ordered Ni2Ge0.5Si0.5 (#166)
functional: GGA-PBE
volume: 13 Å³ per atom

KF (potassium fluoride) (#225)
functional: r²SCAN+D3(BJ)-ATM
volume: 19 Å³ per atom
experiment: volume = 19.11 Å³/atom (diffraction)

NbSi (#65)
functional: GGA-PBE
volume: 16 Å³ per atom

ScGa3Al4N8 (#8)
functional: MACE-MPA-0 (machine-learned potential)
volume: 12 Å³ per atom

NaLiBi2O6 (R3)
functional: GGA-PBE
volume: 15 Å³ per atom

CoAgSn2 (#164)
functional: GGA-PBEsol
volume: 19 Å³ per atom

TiB (Pnma)
functional: PW91
volume: 11 Å³ per atom
experiment: volume = 10.67 Å³/atom (diffraction)

In2SbBr (P-6m2)
functional: rev-vdW-DF2
volume: 34 Å³ per atom